compound & symmetry & system & method & remark & result & lab value \\
\hline
Hf0.5Zr0.5O2:(Gd,Ta) in the polar Pca2₁ phase, on 6.25% and 6.25% of cation sites respectively & - & stress-free, one quasi-random Hf14Zr14Gd2Ta2O64 cell, uniform polarization reversal with the polar and spacer layers swapping roles & HSE06 on r2SCAN+rVV10 geometries & not checked against measurements; may be too low, as this method's own top may lie elsewhere; another path to the same state is lower & ferroelectric switching barrier 35.6 meV per formula unit & - \\
hydroxylated monoclinic HfO2(-111), with 2.3 terminal OH and 2.3 bridging OH per nm² & - & band of the S-C stretch of CH2 bonded to C and S (mixed with the rock of CH3 bonded to C; skeletal bend at Hf bonded to six O and S; one mode per cell) at the reacting site after the step OH* + EtSH → SEt* + H2O, 1.3 nm² cell & DFT-PBEsol & not checked against measurements; the product may have lower forms; rough, from few k-points & infrared intensity per cell, sum of the two in-plane polarizations 2.0 km/mol & - \\
wurtzite Al0.75Sc0.25N doped with 8.33% Ga on the cation sites & - & (0001) film at -2% biaxial strain, one quasi-random Al32Sc12Ga4N48 cell, single domain & DFT (LDA) & not checked against measurements & piezoelectric stress coefficient e33 1.69 C/m2; piezoelectric stress coefficient e31 -0.79 C/m2; piezoelectric stress coefficient e15 -0.45 C/m2; e31,f -1.59 C/m2 & - \\
adsorbate-free Ir (111) facet & - & Hf atom (bonded to 3 N and 5 C) of intact adsorbed HfCp(NMe2)3, coverage 0.98 per nm² & RPBE ΔSCF on r2SCAN+rVV10 geometries & its lab check passed, but had no case like this; its calibration, in a metal, may not carry over; less sure for a transition metal in a compound & binding energy Eb of the hafnium 4f7/2 level with respect to the Fermi energy after calibration to one experimental line 15.83 eV & - \\
pristine AlN (10-10) facet & - & surface N atom (bonded to 3 Al, and to Al of the adsorbate; level with the adsorbate-free surface's top heavy atom; one of 2 alike) beside intact adsorbed AlCl3, coverage 1.08 per nm² & r2SCAN ΔSCF on r2SCAN+rVV10 geometries & its lab check passed, but had no case like this; at best metastable, as a reacted form is lower & EB(N 1s) (adsorbate-free surface E_vac = 0, calibrated to one experimental line) 401.30 eV; EB(N 1s) − EB(substrate N 1s) 0.20 eV; ΔBE_initial(N 1s) vs. substrate peak 0.10 eV; final-state relaxation term in BE(N 1s) − BE(substrate N 1s) 0.10 eV & - \\
amorphous Si3N4 with 4.3 F and 4.3 NH per nm² & - & surface Si atom (bonded to F and 2 N, and to O of the adsorbate; 0.7 Å below the adsorbate-free surface's top heavy atom) beside reacted H2O (split into OH (on Si) and H (on N)), coverage 0.86 per nm² & r2SCAN ΔSCF on r2SCAN+rVV10 geometries & its lab check passed, but had no case like this; one small patch, and a learned potential made the glass; the surface is metastable, as it has a lower form; other products may be lower & EB(Si 2p3/2) (adsorbate-free surface E_vac = 0, calibrated to one experimental line) 108.26 eV; EB(Si 2p3/2) − EB(substrate Si 2p3/2) 1.24 eV; ΔBE_initial(Si 2p3/2) vs. substrate peak 0.56 eV; final-state relaxation term in BE(Si 2p3/2) − BE(substrate Si 2p3/2) 0.68 eV & - \\
cubic niobium carbide & Fm-3m, #225 & diffusion of interstitial W & HSE06 on r2SCAN geometries & not checked against measurements; a hybrid on so coarse a k-mesh is unreliable in a metal & migration barrier in all three dimensions 0.36 eV & - \\
gas-phase reaction BMe3(NH3) → BMe3 + NH3 & - & - & ωB97M-V//PBE0-D3(BJ) & this method missed its lab check & bond-breaking enthalpy at 298 K 55.0 kJ mol⁻¹; reaction Gibbs free energy at 298 K and 1 bar 3 kJ mol⁻¹; reaction Gibbs free energy at 500 K and 1 bar -30 kJ mol⁻¹; reaction Gibbs free energy at 700 K and 1 bar -61 kJ mol⁻¹ & - \\
GaMe3 adsorbed on fluorinated monoclinic ZrO2(-111), with 18.0 F per nm² & - & coverage 0.75 per nm², intact & RPBE-D3//r2SCAN+rVV10 & not checked against measurements; the surface is metastable, as it has a lower form; a bond of the surface opens & adsorption energy, defined as E(adsorbate/surface) − E(surface) − E(free adsorbate) -0.90 eV & - \\
SiH2SiH2* → 2 SiH2* on Si-terminated CoSi2(111) & - & - & rev-vdW-DF2 & this method missed its lab check; a bond is so stretched that an adsorbate may be little more than its pieces; no saddle was found on the path & barrier along the proposed path, relative to the adsorbed reactant 0.02 eV & - \\
reaction [TaO(OH)3(H2O)2] + C5H8O2 ⇌ [Ta(C5H7O2)(OH)4] + 2 H2O in aqueous solution & - & ligand, in any protonation state: acetylacetonate & DLPNO-CCSD(T)/CBS//B3LYP-D4 plus ωB97M-V/SMD solvation with no outer waters & not checked against measurements, and ωB97M-V/SMD's mean absolute error on binding constants is 8.1 log units & log Keq at 25 °C 2.8 & - \\
tetragonal barium titanate & P4mm, #99 & tetragonal perovskite structure, in tension along [100], other stresses relaxed & RPBE & the same calculation in r2SCAN missed its lab check; in r2SCAN the structure is unstable, or nearly so, even before it's strained; earlier instabilities weren't tested & theoretical tensile strength, taken at the first true-stress peak 15.8 GPa & - \\
amorphous Ga-Zn mixed oxide with a molar Ga-to-Zn ratio of 5:1 & - & Ga atom (neighbours O at 1.87, 1.89, 1.92, 1.95 and 1.97 Å; nearest metal Ga at 2.82 Å; 4.1 Å from the defect) at an O vacancy (charge +1; the missing O was bonded to 3 Ga; nearest metals Ga at 2.0 Å, Ga at 2.4 Å, Ga at 2.5 Å, Ga at 3.1 Å and Zn at 3.5 Å) & DFT (r2SCAN) & not checked against measurements; a learned potential made the glass; this method's Ga and In couplings were 30 to 70% too small in two measured radicals; the isotropic part lacks core polarization; this form is never the stable one in HSE06 & ⁶⁹Ga Fermi-contact hyperfine constant 44.9 MHz; principal ⁶⁹Ga hyperfine coupling constant of smallest magnitude 43.3 MHz; principal ⁶⁹Ga hyperfine coupling constant of intermediate magnitude 44.4 MHz; principal value of A(⁶⁹Ga) with the largest magnitude 47.1 MHz & - \\
layered hexagonal Al0.67Sc0.33N doped with 16.7 cat% Ga, held flat & - & clamped to the wurtzite phase's (0001) plane at +2% biaxial strain, one quasi-random Al24Sc16Ga8N48 cell & DFT-PBEsol & not checked against measurements & film energy relative to the wurtzite-type film 121.4 meV per formula unit & - \\
c-silicon & - & V(Si)–B(Si), charge 0, spin 1/2, about Cs symmetry, nucleus: Si with 4 Si at 2.36 Å, 3.81 Å from the atom with the most spin & r2SCAN on HSE06 geometries & the isotropic part lacks core polarization & ²⁹Si a_iso -28.9 MHz; anisotropic HF interaction constant b for ²⁹Si (defined by A∥ = a + 2b) -4.47 MHz & - \\
amorphous Ga2O3 & - & O atom (bonded to 3 Ga; to 2 Ga without the defect; 3.66 Å from the defect) at interstitial H (charge -1; as a hydroxyl; nearest metals Ga at 2.6 Å, Ga at 2.6 Å, Ga at 2.8 Å, Ga at 2.9 Å and Ga at 3.1 Å) & HSE06 on r2SCAN geometries & such values missed their lab check; a learned potential made the glass; metals trap two of the electrons, and in HSE06 such forms are almost never as stable as charge +1; includes a lasting rearrangement of the glass & ¹⁷O quadrupolar coupling constant C_Q 5.08 MHz & - \\
uncovered Mo(110) compared with a SiOCH surrogate, methylated amorphous SiO2 carrying 2.8 Si-bound CH3 and 1.4 OH per nm² & - & initial uptake of bis(ethylcyclopentadienyl)ruthenium after the inhibitor pyridine (100 Pa; a full layer wherever it stays), precursor at 10 Pa & transition-state theory on r2SCAN+rVV10 (no better than guessing on published processes) & this method missed its lab check on sticking probabilities; first steps on ideal surfaces, not a film's selectivity; one patch of a glass that a learned potential made; the limits are for a further step that takes 1 s or no time; the slab may have a lower form; this approach missed its lab check on selectivity; uptake on Mo(110) may be too high; uptake on SiOCH may be too high & lower bound on the base-10 logarithm of the uptake rate on Mo(110) relative to SiOCH at 150 °C 1.5; upper estimate of log10 of the uptake rate on Mo(110) relative to SiOCH at 150 °C 5.5 & - \\
rock-salt YS & Fm-3m & (001) top surface, current in that plane and perpendicular to [110], single crystal with fully diffuse surfaces & r2SCAN + a Boltzmann size-effect model & not checked against measurements; its bulk resistivity comes from a calculation that missed its lab check & square-wire resistivity at 295 K and 5 nm linewidth 43.4 μΩ·cm; square-wire resistivity at 295 K and 10 nm linewidth 32.9 μΩ·cm; square-wire resistivity at 295 K and 20 nm linewidth 27.9 μΩ·cm & - \\
H2O/F⁻ ligand exchange in water ([MoF5(H2O)]²⁻ → [MoF6]³⁻) & - & - & LC-ωPBE-D3(BJ)/SMD//B3LYP-D4 with no outer waters & the same calculation in ωB97M-V/SMD missed its lab check; the method's mean absolute error on like measurements is 8.8 log units & binding constant expressed as log10 K at 25 °C 7.5 & - \\
a-InGaZnO4 (low density, 4.75 g/cc) & - & H atom (neighbours Zn at 1.82 Å (which has 3 O), In at 1.88 Å (5 O); nearest O at 2.66 and 2.69 Å) at an O vacancy holding two H (charge 0; as two H on metals; the missing O was bonded to 1 In and 3 Zn; nearest metals Zn at 1.9 Å, In at 2.0 Å, Zn at 2.1 Å, Zn at 2.9 Å and Zn at 3.1 Å) & LAK on r2SCAN geometries & such values missed their lab check, which had only other elements; a learned potential made the glass & electric quadrupole coupling constant C_Q of the ²H nucleus 0.059 MHz; quadrupolar asymmetry 0.19 & - \\
tetragonal Pt2YSi2 & P4/nmm, #129 & r2SCAN structure & hybrid DFT (HSE06) & - & average Fermi velocity 7.26 ×10⁵ m/s & - \\
gas-phase dissociation PO(OMe)2 → P(OMe)2 + O & - & - & ωB97M-V//ωB97X-D3(BJ) & not checked against measurements & ΔE_diss(0 K) 5.33 eV & - \\
SrTiO3-based perovskite alloy with 1 In on the Ti sublattice and 1 F on the O sublattice per 8 formula units & - & lowest arrangement found, stress-free, space group P1, pseudocubic axes a ≤ b ≤ c & r2SCAN+rVV10 & not checked against measurements; omits the quantum motion that keeps real SrTiO3 non-polar; includes local shifts around the defects & mean Ti polar displacement along the a axis 0.055 Å; avg. Ti polar shift ∥ b 0.041 Å; mean Ti polar displacement along the c axis 0.058 Å & - \\
body-centered cubic tungsten & - & diffusion of the Zn(W)-V(W) complex, path: the lowest for long-range travel & DFT-PBEsol & this method missed its lab check & activation energy for migration under hydrostatic strain, volume change -1.5% 1.906 eV; activation energy for migration under hydrostatic strain, volume change +1.5% 1.854 eV; lowest migration barrier over all orientations under -2% biaxial strain in the (110) plane 1.812 eV; lowest migration barrier over all orientations under +2% biaxial strain in the (110) plane 1.768 eV; lowest migration barrier over all orientations with uniaxial stress along [100] giving -1% strain 1.876 eV; lowest migration barrier over all orientations with uniaxial stress along [100] giving +1% strain 1.864 eV & - \\
α-diplatinum silicide & - & - & RPBE & - & unit-cell edge length a 3.9902 Å; lattice constant c 6.0516 Å & a = 3.948, c = 5.963 Å (diffraction) \\
P-substituted ScSi(010) (Sc-terminated, one Sc → P, site depth 4.8 Å) & - & axes c < a < b, P relaxes off the site & RPBE on rescaled rev-vdW-DF2 geometries & the same calculation in rev-vdW-DF2 missed its lab check on pure metals & formation energy of substitutional P at the Sc site relative to PH3(g) − 3/2 H2(g) and Sc(s) 2.98 eV & - \\
amorphous In-Zn oxide (In:Zn = 5:1) & - & O vacancy holding two H (charge +1; as two H on metals; the missing O was bonded to 4 In and 1 Zn; nearest metals Zn at 1.9 Å, In at 2.4 Å, In at 2.6 Å, In at 2.8 Å and In at 2.8 Å) & LAK on r2SCAN geometries & not checked against measurements; a learned potential made the glass; the structure isn't a minimum in HSE06; this form is never the stable one in HSE06 & square root of the second central moment of the full EPR spectrum due to In, Ga and H hyperfine interactions 31.7 mT; residual In, Ga and H hyperfine-induced ESR width without the dominant nucleus (SD of the full spectrum about its centre) 20.0 mT; spin delocalization (participation ratio, fraction of the ~170-atom cell) 0.061 & - \\
w-AlN:(Be,O) with Be substituting 2.08% of cations and O substituting 2.08% of anions & - & stress-free, one quasi-random Al47BeN47O cell & DFT (LDA) & the same calculation in r2SCAN+rVV10 missed its lab check & thickness coupling coefficient kt² 8.2 % & - \\
hexagonal zirconium diboride & P6/mmm, #191 & Cu diffusion by exchange with a vacancy, on Zr's site, paired with a vacancy of Zr, rich limits set by the pure elements or spontaneous vacancies, ignoring other compounds & RPBE on r2SCAN geometries & the same calculation in r2SCAN missed its lab check; may not be converged with the cell's size; an upper bound; diffusion in real samples may be far faster & activation energy for diffusion including vacancy formation in the zirconium-rich limit 9.15 eV; activation energy for diffusion including vacancy formation in the boron-rich limit 6.17 eV & - \\
amorphous In-Ga mixed oxide with a molar In-to-Ga ratio of 3:1 & - & O atom (bonded to 1 In and 2 Ga at 1.87 to 2.35 Å), defect-free, quenched sample 1 & DFT (r2SCAN) & such values missed their lab check; a learned potential made the glass & ¹⁷O quadrupolar coupling constant C_Q 4.56 MHz; quadrupolar asymmetry 0.49 & - \\
monoclinic (P21/c) HfO2 with N on 3.12% of the anion sites and compensating vacancies on 1.56% of the O sites & - & clamped to the polar phase's (111) plane at -2% biaxial strain, in its own lowest orientation, Hf32O61N2 cell & DFT (LDA) & not checked against measurements; the monoclinic phase is strongly distorted & minimum pseudocubic lattice parameter 4.987 Å; intermediate pseudocubic lattice parameter 5.095 Å; longest edge of the pseudocubic cell 5.278 Å & - \\
cubic titanium carbide & Fm-3m, #225 & Cu(Ti), rich limits set by the pure elements or spontaneous vacancies, ignoring other compounds & RPBE on r2SCAN geometries & not checked against measurements & E_sol(Cu), Ti-rich, μ_Cu = E_bulk(Cu) 4.93 eV; E_sol(Cu), C-rich, μ_Cu = E_bulk(Cu) 4.43 eV & - \\